TaSiCSn (P3m1) by r2SCAN -> electronic density of states near the Fermi level (within about 0.4 eV) 0.616 states/eV per atom
Co₃NiSi₈ (Pm3̄m), 8 GPa by PBE -> electronic density of states near the Fermi level (within about 0.4 eV) 0.284 states/eV per atom
PbRu₃O₈ (C2/m), uniaxial [001] strain of -3% by PBE -> electronic density of states near the Fermi level (within about 0.4 eV) 0.586 states/eV per atom, E_strain 3.031 meV atom⁻¹, uniaxial stress σ (positive in tension) -2.724 GPa
Ni₂Si (Pnma) by PBEsol -> electronic density of states near the Fermi level (within about 0.4 eV) 0.418 states/eV per atom
TiTaNb5Ru7 (Amm2), +2% uniaxial strain along [100] by r2SCAN -> electronic density of states near the Fermi level (within about 0.4 eV) 0.815 states/eV per atom
Hf₃Nb₃CN₅ (P4mm) by AM05 -> electronic density of states near the Fermi level (within about 0.4 eV) 0.366 states/eV per atom
Pt₄GeSi₃ (Cmc2₁), -1% biaxial strain parallel to (001) by TPSS -> electronic density of states near the Fermi level (within about 0.4 eV) 0.251 states/eV per atom
Ru2CoSn (Pm-3m) by PBEsol -> electronic density of states near the Fermi level (within about 0.4 eV) 1.276 states/eV per atom, spin polarization near the Fermi level -23.45 %, max. atomic spin moment m_s 2.021 μ_B, ΔE vs. Fm3̄m order 37.20 meV atom⁻¹
NbTi₃O₈ (C2/m) by optB86b-vdW (remark: doubtful) -> electronic density of states near the Fermi level (within about 0.4 eV) 0.355 states/eV per atom
Cu2NiSe3 (P-6m2), at 6 GPa by rVV10 (remark: doubtful) -> electronic density of states near the Fermi level (within about 0.4 eV) 0.626 states/eV per atom, spin polarization near the Fermi level -10.29 %
RhCo (P4/mmm) by PBE (remark: doubtful: a missing or small moment may come from starting with too little spin, or none) -> electronic density of states near the Fermi level (within about 0.4 eV) 1.742 states/eV per atom
Zr₂Ta₅C₇ (C2/m), uniaxial [001] strain of +1.6% by PBEsol -> electronic density of states near the Fermi level (within about 0.4 eV) 0.302 states/eV per atom, E_strain 4.795 meV atom⁻¹, uniaxial stress σ (positive in tension) 8.420 GPa
Hf2VSnSe8 (P-3m1) by PBE -> electronic density of states near the Fermi level (within about 0.4 eV) 0.315 states/eV per atom, spin polarization near the Fermi level 58.81 %, max. atomic spin moment m_s 1.331 μ_B
SnPbSi₄Ge₆ (Pm), -4.5% biaxial strain parallel to (010) by RPBE+SOC -> electronic density of states near the Fermi level (within about 0.4 eV) 0.074 states/eV per atom
W₃O₈ (Cmmm) by PBE -> electronic density of states near the Fermi level (within about 0.4 eV) 0.327 states/eV per atom
Nb₃MoS₈ (Cm), +2.4% biaxial strain in (100), no Poisson relaxation by PBE+D3(BJ) -> electronic density of states near the Fermi level (within about 0.4 eV) 0.531 states/eV per atom, E_strain 15.10 meV atom⁻¹, direction-averaged in-plane stress σ_ip (positive for tension) 5.607 GPa
PbRuO₄ (Cmmm), 12 GPa by PBE -> electronic density of states near the Fermi level (within about 0.4 eV) 0.334 states/eV per atom, max. atomic spin moment m_s 1.312 μ_B
TaMo₃S₈ (Pmm2) by r2SCAN -> electronic density of states near the Fermi level (within about 0.4 eV) 0.209 states/eV per atom
Ga2Al4N3Sb3 (P3m1), at 1.5 GPa by r2SCAN+rVV10 -> electronic density of states near the Fermi level (within about 0.4 eV) 0.262 states/eV per atom
CoWP (Pnma), -1.2% biaxial strain parallel to (001) by PBEsol -> electronic density of states near the Fermi level (within about 0.4 eV) 0.650 states/eV per atom
Ge₄WSnO₈ (P2/m) by LAK -> electronic density of states near the Fermi level (within about 0.4 eV) 0.174 states/eV per atom
Ta₃Nb₃C₄N₂ (Pm) by PBE -> electronic density of states near the Fermi level (within about 0.4 eV) 0.438 states/eV per atom
ScMn₆Ge₆ (P6/mmm), uniaxial strain ∥ [11̄00]: +3%, transverse dimensions constant by PBE -> electronic density of states near the Fermi level (within about 0.4 eV) 0.534 states/eV per atom, spin polarization near the Fermi level 1.72 %, max. atomic spin moment m_s 2.092 μ_B, E_strain 10.23 meV atom⁻¹, uniaxial stress σ (positive in tension) 7.431 GPa; vs measured: ScMn6Ge6 (P6/mmm): ordered moment 2.12 μB (for Mn, at 1.5 K, by neutron diffraction, on a powder)
RuIr₂NbO₈ (Imm2) by r2SCAN -> electronic density of states near the Fermi level (within about 0.4 eV) 0.388 states/eV per atom
W₃TlO₉ (P6mm), -3.6% biaxial strain parallel to (101̄0) by PBE -> electronic density of states near the Fermi level (within about 0.4 eV) 0.141 states/eV per atom, direction-averaged in-plane stress σ_ip (positive for tension) -19.31 GPa
TiTa₂NbO₈ (Immm), uniaxial [100] strain of +2% by r2SCAN -> electronic density of states near the Fermi level (within about 0.4 eV) 0.566 states/eV per atom, E_strain 2.818 meV atom⁻¹, uniaxial stress σ (positive in tension) 3.674 GPa
PdCu₇In₄ (P3̄m1), uniaxial [112̄0] strain of -1% by r2SCAN -> electronic density of states near the Fermi level (within about 0.4 eV) 0.220 states/eV per atom
Ti5Co11 (P4mm), +1.6% biaxial strain in the (100) plane by AM05 -> electronic density of states near the Fermi level (within about 0.4 eV) 1.212 states/eV per atom, spin polarization near the Fermi level -25.36 %, max. atomic spin moment m_s 0.919 μ_B
Hf₃ZrNb₂N₆ (P3m1), -1% biaxial strain parallel to (0001) by PBE -> electronic density of states near the Fermi level (within about 0.4 eV) 0.334 states/eV per atom, E_strain 3.685 meV atom⁻¹, direction-averaged in-plane stress σ_ip (positive for tension) -4.506 GPa
Fe₂CoPd (Amm2), using the Fe₂CoNi cell parameters by PBEsol -> electronic density of states near the Fermi level (within about 0.4 eV) 0.909 states/eV per atom, spin polarization near the Fermi level -46.16 %, max. atomic spin moment m_s 2.724 μ_B
TaMnZn (Ama2) by r2SCAN -> electronic density of states near the Fermi level (within about 0.4 eV) 0.795 states/eV per atom
TiMo₃Se₈ (Imm2) by GFN1-xTB (tight binding) (remark: doubtful: it relaxed to a cell whose proportions differ from the given one's by over 8%) -> electronic density of states near the Fermi level (within about 0.4 eV) 0.492 states/eV per atom